## LaH2I (R-3m)
PBEsol+D3(BJ) results
compression modulus: 41 GPa

## CdHgZn2Te4 (Pm), Pm-ordered, unlike-pair fraction 46%
PBEsol results
volume: 31.0 A^3/atom

## Na2Hg2CaBi2 (R-3m), (0001)-plane biaxial strain: -2%
PBEsol results
density of states N(E) averaged over approximately EF ± 0.2 eV: 0.385 states/eV per atom
energy difference ΔE with respect to the unstrained lattice: 5.005 meV/atom
average in-plane normal stress (+ tensile, − compressive): -1.143 GPa

## Rb3KCu2As2 (Pm), keeping the Rb3KCu2P2 lattice
DD-PBE0 results
theoretical direct gap Eg,dir: 2.002 eV

## GeO2 (Pa-3)
vdW-DF3-opt1 results
GH: 160.4 GPa
isotropic Young's modulus in the Voigt–Reuss–Hill (VRH) scheme: 398.9 GPa
C11: 469.2 GPa
C12: 154.7 GPa
C44: 162.5 GPa
experiment: GeO2 (amorphous): shear modulus 18 GPa; GeO2 (amorphous, glass): Young's modulus 43.3 GPa

## Ga2B2N3As (P3m1), at 2 GPa
r2SCAN+rVV10 results
power reflection coefficient at 589 nm: 71.23 %
optical constant n at 589 nm: 0.760
k at 589 nm: 2.732
optical constant n at 193 nm: 1.385
k at 193 nm: 1.730

## KSc2Cl6 (P-31m)
optPBE-vdW results
density of states N(E) averaged over approximately EF ± 0.2 eV: 1.082 states/eV per atom

## LaAuGa6 (P4/mmm), (001)-plane biaxial strain: -1.5%
PBEsol results
volume: 19.2 A^3/atom

## La2Ni2SnSiAs2 (P4mm), +0.5% biaxial strain in the (001) plane
HISS+SOC results
density of states N(E) averaged over approximately EF ± 0.2 eV: 0.425 states/eV per atom

## TiRuBr6 (P-31m), (0001)-plane biaxial strain: +1%
r2SCAN+rVV10 results
energy difference ΔE with respect to the unstrained lattice: 0.291 meV/atom
average in-plane normal stress (+ tensile, − compressive): 0.291 GPa

## YAgSn (P63mc), (0001)-plane biaxial strain: +1.2%
BLYP results
theoretical band-gap energy: 0.00 eV

## Zn2PbSe4 (I-42m)
r2SCAN results
GH: 19.79 GPa
isotropic Young's modulus in the Voigt–Reuss–Hill (VRH) scheme: 49.89 GPa
C11: 48.59 GPa
C12: 26.58 GPa
C13: 26.82 GPa

## ScGeTe4 (Cmc21), under an applied pressure of 6 GPa
rev-vdW-DF2 results
volume: 25.4 A^3/atom

## Rb2ZrI3Br3 (R-3m), under an applied pressure of 3 GPa
PBEsol results
theoretical band-gap energy: 1.42 eV

## Nb2Ru3 (I4/mmm)
RPA@r2SCAN results
formation enthalpy: -0.15 eV atom⁻¹

## Li2CdSiS2Se2 (Cc)
r2SCAN results
volume: 22.1 A^3/atom

## Gd9ZnGa2 (Cmmm)
r2SCAN results
formation enthalpy: -0.28 eV atom⁻¹

## Ca2OF2 (P-3m1)
PBEsol results
static k value: 11.3

## NiGaSe2 (P-4m2), under an applied pressure of 3 GPa
mBEEF results
density of states N(E) averaged over approximately EF ± 0.2 eV: 0.629 states/eV per atom
mean carrier speed at the Fermi energy: 3.031 10⁵ m/s

## CaPdO3 (P63/mmc), under an applied pressure of 4 GPa
mBJ results
theoretical direct gap Eg,dir: 2.928 eV

## In2Ga3P5 (Cm)
GFN1-xTB (tight binding) results
remark: without LO-TO splitting
highest-frequency Γ mode without LO–TO splitting: 361 cm⁻¹

## ScTe (P63/mmc)
HISS results
volume: 24.9 A^3/atom
experiment: volume 24.71 Å³/atom (293 K, diffraction)

## ZnCd3SeTe3 (Amm2)
r2SCANh results
theoretical direct gap Eg,dir: 1.563 eV

## La4MgIn3 (R-3m)
PET-OMat-S (machine-learned potential) results
lowest zone-center optical phonon frequency (negative if imaginary): 50.24 cm⁻¹

## CsIBr2 (P63/mmc)
PET-MAD-S 1.6+D3(BJ) (machine-learned potential) results
remark: doubtful: it relaxed to a cell whose proportions differ from the given one's by over 8%
C11: 19.79 GPa
C12: 3.74 GPa
C13: 3.03 GPa
C33: 11.72 GPa
C44: -1.45 GPa

## Al5As2Sb3 (R-3m), -2% uniaxial strain along [0001]
r2SCAN results
mean ε_trans: 0.626 %

## Fe5Cd (Cmmm)
PBEsol+DMFT results
max. long-lived d moment (PM state): 2.117 Bohr magnetons
largest equal-time local magnetic moment of any d shell: 2.500 Bohr magnetons

## Ti2CrIr2NiAl2 (P-4m2)
r2SCAN results
remark: doubtful; without LO-TO splitting
highest-frequency Γ mode without LO–TO splitting: 362 cm⁻¹

## orthorhombic GeS
r2SCAN+rVV10 results
orientationally averaged effective hole mass (harmonic average): 1.028 m0
median ħω of optical transitions: 4.397 eV
experiment: hole mass 1.59 m_e (orthorhombic layered, along b, 77 K, ARPES)

## Co7Ga3 (C2/m)
LDA results
total magnetic moment per atom: 0.69 μ_B/atom

## PbS (P63mc), +2% biaxial strain in the (0001) plane, other dimensions held
GLLB-SC results
orientationally averaged effective hole mass (harmonic average): 0.783 m0
experiment: unstrained PbS (Fm-3m): hole mass 0.1 m_e

## Cu2B2S2TeSe (C2)
AM05 results
remark: doubtful: it includes the strain energy of another functional's geometry
formation enthalpy: -0.09 eV atom⁻¹